Simulation summary

Formula, Symmetry, System, Functional, Theoretical electronic band gap [eV], experiment
Lu2PBi, R-3m, -, PBE, 0.00, -
GeN₈Si₄Zr, Pm, -, PBE0@PBE, 4.60, -
In₂SSe, P3m1, "2D form, 3-layer", HSE06@PBE, 1.55, -
AlGaO₃, R-3, -, HSE06@PBE, 5.47, "AlGaO3 (alloy, R-3c): band gap 6.45 eV (film, XPS energy-loss onset)"
AlGaB2As4, P-42m, -, GW (G0W0@PBE), 1.18, -
HfO₁₆Zr₇, P1, -, PBE0@PBE, 6.29, -
corundum-type In2O3, R-3c, "(0001) surface, 9.7 Å film", WC, 1.44, "bulk In2O3 (corundum type, R-3c): band gap 3.0 eV (approximate)"
GeSi, Pnma, "(001) facet, hydrogen-terminated film, 6.8 Å thick", PBE, 0.94, "Si0.5Ge0.5 (alloy, amorphous): optical gap 1.43 eV (film, hydrogenated a-Si,Ge:H, about 50 at.% Ge, magnetron sputtered, Tauc plot)"
Ge₂N₄Si, Imma, -, HSE06@PBE, 3.60, -
CoScTe, F-43m, -, PBE, 0.88, -
BrCaPSr, -, "(110)-cut slab, roughly 9 angstroms thick, using the ordered phase's crystallographic axes, outermost calcium atoms replaced by cadmium", PBE, 0.00, -
Mo₂SSe₃, Pmn2₁, "2D form, layer count 1", HSEsol, 1.97, -
GeSi₂, P-1, -, HSE06, 1.12, -
BaSn, Cmcm, -, WC, 0.00, -
InN₃Sc₂, P-3m1, -, HSEsol, 2.07, -
SnHfO3, R-3, "sheet, 2 layers", PBE, 2.70, -